1. I₄InK₂Na in P2/m: DFT (PBEsol) computed band gap 2.61 eV
2. LaMg₃ in Pm3̄m: HSEsol computed band gap 0.00 eV; vs lab value: LaMg3 (Fm-3m): band gap = 0 eV (a metal, no gap)
3. GeHfO₇SiSn in P1: HSE06 hybrid DFT computed band gap 4.12 eV
4. AuCaPdZn in R3m, in the unit cell of CaPdCuZn: r²SCAN+SOC computed band gap 0.00 eV
5. ScNbO₄ (scandium niobate) in C2/m, ε_biax = +2.4% in the (001) plane, all other strains zero: HSE06 hybrid DFT computed band gap 4.79 eV; vs lab value: unstrained ScNbO4 (monoclinic wolframite-type, P2/c): band gap = 4.8 eV (powder, UV-vis diffuse reflectance)
6. CdSn3O4 in Amm2, +2% biaxial strain in the (001) plane, other dimensions held: HSE06+D3(BJ) (remark: doubtful) computed band gap 0.69 eV
7. BCLa₄Pd₂Zn₂ in I4/mmm, +2.4% [100] uniaxial strain, lateral dimensions fixed: HSE06 hybrid DFT computed band gap 0.00 eV
8. CrMoV₂ in F4̄3m, (001) biaxial strain, ε = +1.5%: HSE06 hybrid DFT computed band gap 0.00 eV
9. S₂Se₄Ti₃ in P3m1, (0001) biaxial strain, ε = +0.5%: HSE06+D3(BJ) computed band gap 0.00 eV
10. CaO₆PbSrZr in R3, -1.6% strain applied along the [11̄00] axis: HSE06 hybrid DFT computed band gap 3.94 eV
11. CuNbTi₂ in Fm3̄m, in the unit cell of Ti₂NbPd: HSE06 hybrid DFT computed band gap 0.00 eV
12. AgIrS₂ in P3̄m1: LDA (VWN) computed band gap 0.22 eV